r2SCAN predicts that a nanosheet of MgSn$_{2}$O$_{3}$ (magnesium tin oxide) has a VBM depth below vacuum of 5.16 eV. LDA predicts that calcium metaniobate (CaNb$_{2}$O$_{6}$) (Pbcn) (+1.5% equibiaxial strain in (001)) has a longest center-to-vertex distance in the O coordination polyhedron of 2.057 Å and an out-of-plane strain ε$_{⊥}$ for the (001) orientation of -1.093 %. PBEsol predicts that Sr$_{2}$SnTiO$_{6}$ (strontium tin titanium oxide) (Pmm2) has an E$_{form}$ of -2.79 eV atom⁻¹. SCAN predicts that the Cd-Mg-Au-Sn compound CdMgAuSn (F$\bar{4}$3m) has a cell volume per atom of 20.4 Å^3/atom. GFN1-xTB (tight binding) gives wurtzite GaN (P63mc) a Voigt–Reuss–Hill shear modulus of 52.91 GPa, a Young's modulus (Voigt–Reuss–Hill average) of 134.4 GPa, a C$_{11}$ of 175.4 GPa, a C$_{12}$ of 64.31 GPa, a C$_{13}$ of 49.34 GPa and a C$_{33}$ of 201.2 GPa. Measurements on it find a shear modulus of 121 GPa (wurtzite, single crystal, indentation), a Young's modulus of 294 GPa, a C11 of 374 GPa (wurtzite), a C12 of 145 GPa (single crystal, 300 K), a C13 of 106 GPa (single crystal, 300 K) and a C33 of 398 GPa (single crystal, 300 K). SevenNet-l3i5+D3(BJ) (machine-learned potential) gives GeN$_{8}$Si$_{4}$Zr (Pm) a cell volume per atom of 11.9 Å^3/atom. PBE predicts that In$_{2}$GaAlO$_{6}$ (indium gallium aluminum oxide) (R3) has a calculated E$_{gap}$ of 2.22 eV. PET-OMAD-S (machine-learned potential) gives Rb6Cl5Br (Cmmm) a wavenumber of the lowest-lying optical phonon at the Brillouin zone centre (negative if imaginary) of 37.25 cm-1. WC gives L12 Ni$_{3}$Pd a wavenumber of the lowest-lying optical phonon at the Brillouin zone centre (negative if imaginary) of 199.7 cm-1. PBE predicts that AsIn$_{2}$P (R3m) (-1.2% equibiaxial strain in (0001)) has a strain energy per atom of 2.973 meV atom⁻¹ and an avg. in-plane stress (+ = tension) of -1.444 GPa. revTPSS gives GeN$_{4}$OSeSi$_{3}$ (P1) (-1.5% equibiaxial strain in (100)) (remark: doubtful) a hole eff. mass (directional harmonic avg.) of 1.484 m_e. r2SCAN+rVV10 gives Ge$_{2}$InSbTe$_{5}$ (P3m1) an E$_{form}$ of -0.15 eV atom⁻¹.